{"formula": "half-Heusler TiNiSi", "case": "(110) facet, 9.9 Å thick layer", "xc": "PBEsol", "remark": "doubtful: it includes the strain energy of another functional's geometry", "surface formation energy [J/m^2]": 2.6}
{"formula": "C1 Ge1 Si4", "sg": "Cm", "case": "nitrogen at the carbon position (N_C), substitution level 1/6", "xc": "PBE", "lattice parameter a [angstrom]": 12.08, "unit-cell parameter b [angstrom]": 3.648, "c-axis length [angstrom]": 5.119, "average bond length at the dopant site (4 nearest neighbors) [angstrom]": 2.049, "per-atom volume change ΔV/V0 [%]": 0.176}
{"formula": "Hf1 Se10 Zr4", "sg": "R-3m", "xc": "PBE", "average DOS within approximately ±0.4 eV of the Fermi level [states/eV per atom]": 0.331}
{"formula": "C2 N1 Ti3", "sg": "Immm", "xc": "PBEsol", "density [g/cm3]": 5.187, "mean nearest-neighbour distance [angstrom]": 2.129, "lattice parameter a [angstrom]": 3.016, "unit-cell parameter b [angstrom]": 4.257, "c-axis length [angstrom]": 9.057, "average distance from N to its 6 nearest neighbors [angstrom]": 2.132}
{"formula": "AgP2", "sg": "P21/c", "case": "Se substituting for P (5-fold site), 1 in 16", "xc": "PBEsol", "lattice parameter a [angstrom]": 6.276, "unit-cell parameter b [angstrom]": 5.070, "c-axis length [angstrom]": 7.769, "average bond length at the dopant site (5 nearest neighbors) [angstrom]": 2.636, "per-atom volume change ΔV/V0 [%]": 2.062}
{"formula": "Cu2 Pt1", "sg": "I4/mmm", "xc": "PBEsol", "volume per atom [A^3/atom]": 13}
{"formula": "hexagonal WO3", "sg": "P6/mmm", "xc": "PBEsol", "volume per atom [A^3/atom]": 15, "observed": "volume 14.99 Å³/atom (diffraction)"}
{"formula": "O14 Os3 Sn15", "sg": "Cm", "case": "nitrogen at the oxygen position (N_O) (site 3 of 10), substitution level 1/14", "xc": "r2SCAN", "lattice parameter a [angstrom]": 12.51, "unit-cell parameter b [angstrom]": 7.147, "c-axis length [angstrom]": 12.97, "average bond length at the dopant site (3 nearest neighbors) [angstrom]": 2.032, "per-atom volume change ΔV/V0 [%]": 0.226}
{"formula": "B2 Ta1 Zr1", "sg": "R-3m", "xc": "PBE", "average DOS within approximately ±0.2 eV of the Fermi level [states/eV per atom]": 0.361, "⟨vF⟩ [10⁵ m/s]": 6.827, "Hill shear modulus [GPa]": 121.9, "Young's modulus (Voigt–Reuss–Hill average) [GPa]": 304.7, "elastic constant C11 [GPa]": 353.1, "elastic constant C12 [GPa]": 110.3}
{"formula": "Al2 As5 Ga2 In1", "sg": "I-4m2", "case": "(100) facet, 8.1 Å thick layer", "xc": "PBEsol", "surface formation energy [J/m^2]": 0.7}
{"formula": "orthorhombic GeS", "sg": "Pnma", "case": "sheet, 3 layers", "xc": "LDA", "cleavage energy Ecl [J/m^2]": 0.6}
{"formula": "alpha-GeTe", "sg": "R3m", "case": "(11-20) surface, 12.5 Å film", "xc": "PBEsol", "calculated energy gap [eV]": 0.5, "observed": "bulk GeTe (R3m): optical gap 0.5 eV"}
{"formula": "Ti2 Zr1", "sg": "P6/mmm", "case": "yttrium at the zirconium position (Y_Zr), 25% Y doping", "xc": "PBE", "average DOS within approximately ±0.4 eV of the Fermi level [states/eV per atom]": 1.093}
{"formula": "Li2 Nb1 O6 Ta1", "sg": "R3", "case": "neutral niobium vacancy defect (Vac_Nb), periodic cell with 40 atoms", "xc": "PBE", "total magnetization of the cell [μ_B]": 5, "max. atomic spin moment ms [μ_B]": 0.994}
{"formula": "In1 N5 Sc2 Y2", "sg": "R3m", "case": "silicon at the nitrogen position (Si_N) (site 3 of 5), substitution level 1/15", "xc": "LDA", "calculated maximum gap around the Fermi energy [eV]": 0.272, "calculated ε(lowest unoccupied) − ε(highest occupied) [eV]": 0.000}
{"formula": "Ge3Si5", "sg": "Pm", "xc": "PBEsol", "lattice parameter a [angstrom]": 6.766, "unit-cell parameter b [angstrom]": 3.907, "c-axis length [angstrom]": 6.770}
{"formula": "Sn2S3Se", "sg": "Imm2", "case": "neutral S-on-Se antisite, 24-atom cell, from the pure elements", "xc": "PBEsol", "formation energy [eV]": -0.2}
{"formula": "Se2 Si1", "sg": "P21/c", "case": "chlorine at the selenium position (Cl_Se) (site 1 of 4), 3.12% Cl doping", "xc": "HSE06@PBE", "calculated maximum gap around the Fermi energy [eV]": 1.594, "calculated ε(lowest unoccupied) − ε(highest occupied) [eV]": 1.594, "total magnetization of the cell [μ_B]": 1, "max. atomic spin moment ms [μ_B]": 0.229, "observed": "undoped Se2 Si1 (phase not stated): band gap 2.4 eV"}
{"formula": "Ag1 Ca1", "sg": "Cmcm", "case": "neutral calcium vacancy defect (Vac_Ca), periodic cell with 24 atoms", "xc": "PBEsol", "average DOS within approximately ±0.4 eV of the Fermi level [states/eV per atom]": 0.509}
{"formula": "rock-salt NaF", "sg": "Fm-3m", "xc": "HSE06@PBE", "calculated maximum gap around the Fermi energy [eV]": 8.514, "calculated ε(lowest unoccupied) − ε(highest occupied) [eV]": 8.514, "observed": "band gap 11.0 eV"}
{"formula": "Al1 In5 P6", "sg": "P3m1", "case": "neutral phosphorus vacancy defect (Vac_P) (site 1 of 6), periodic cell with 36 atoms", "xc": "PBE", "remark": "doubtful", "total magnetization of the cell [μ_B]": 0.333, "max. atomic spin moment ms [μ_B]": 0.035}
{"formula": "C2 In1 V1", "sg": "R3m", "case": "(11-20) facet, 5.1 Å thick layer", "xc": "LDA", "remark": "doubtful: it includes the strain energy of another functional's geometry", "surface formation energy [J/m^2]": 1.9}
{"formula": "hexagonal MoP", "case": "(11-20) facet, 6.4 Å thick layer", "xc": "WC", "remark": "doubtful: it includes the strain energy of another functional's geometry", "surface formation energy [J/m^2]": 2.6}
{"formula": "Hf1 Si2 Zr1", "sg": "Pmc21", "case": "(010) facet, 5.2 Å thick layer", "xc": "r2SCAN", "calculated energy gap [eV]": 0.0}
{"formula": "zinc-blende CdTe", "sg": "F-43m", "xc": "PBEsol+D3", "volume per atom [A^3/atom]": 34, "observed": "volume 34.01 Å³/atom (diffraction)"}
{"formula": "C14 YOs2", "sg": "P63/mmc", "xc": "PBEsol", "average DOS within approximately ±0.4 eV of the Fermi level [states/eV per atom]": 0.927}
{"formula": "As1 Cl1 Cu1 Ga1", "sg": "Cc", "xc": "PBE+D4", "remark": "doubtful: the gap is so narrow that the bands may be inverted", "CBM effective mass [m_e]": 0.16}
{"formula": "Sc3GaIn2N6", "sg": "Pm", "xc": "PBEsol", "volume per atom [A^3/atom]": 11}
{"formula": "anti-K2NiF4-type Ca4P2O", "case": "(100) facet, 9.0 Å thick layer", "xc": "PBE", "calculated energy gap [eV]": 0.9}
{"formula": "Mg1 O2 Zn1", "sg": "C2/m", "case": "(010) facet, 4.5 Å thick layer", "xc": "HSE06", "remark": "doubtful: the step to a band edge, which was taken from another method's bands, may not hold here", "electron affinity [eV]": 3.6}
{"formula": "CoNiSi4", "sg": "R-3m", "case": "neutral Ni interstitial, 24-atom cell, from the pure elements", "xc": "vdW-DF-cx", "remark": "doubtful: it includes the strain energy of another functional's geometry", "formation energy [eV]": 0.7}
{"formula": "Al2 Ca1 Pb1 Si1", "sg": "P3m1", "case": "(11-20) facet, 6.5 Å thick layer", "xc": "revPBE", "ionisation energy [eV]": 3.5}